Ti4ZnCoN2 (Amm2) was studied in DFT (r2SCAN) (remark: doubtful: the cell and its end members may not have kept one structure), where its energy of mixing from Ti2ZnN and Ti2CoN in the Cmcm structure equals -6.506 meV/atom. Within r²SCAN+D3(BJ), BiSBr (P21/m) is found to have a volume of 30.4 Å³ per atom. As measured, BiSBr (Pnma) has a volume of 26.00 Å³/atom (diffraction). Within DFT (r2SCAN), TiSiC<sub>2</sub> (Pmc2<sub>1</sub>, no. 26) is found to have a lattice constant a of 3.233 Å, a lattice constant b of 5.875 Å, a lattice constant c of 4.824 Å, a density of 3.623 g/cm³ and a mean distance to the nearest neighbour of 1.909 Å. Within DFT (r2SCAN), CuIn<sub>2</sub>AsSe<sub>2</sub> (I-4m2, no. 119) ((001) biaxial strain, ε = +1.5%) is found to have a lattice constant a of 4.275 Å, a lattice constant c of 17.18 Å, a density of 5.565 g/cm³, a mean distance to the nearest neighbour of 2.540 Å, a shortest distance from In to its first shell of neighbours of 2.629 Å and a longest distance from In to its first shell of neighbours of 2.648 Å.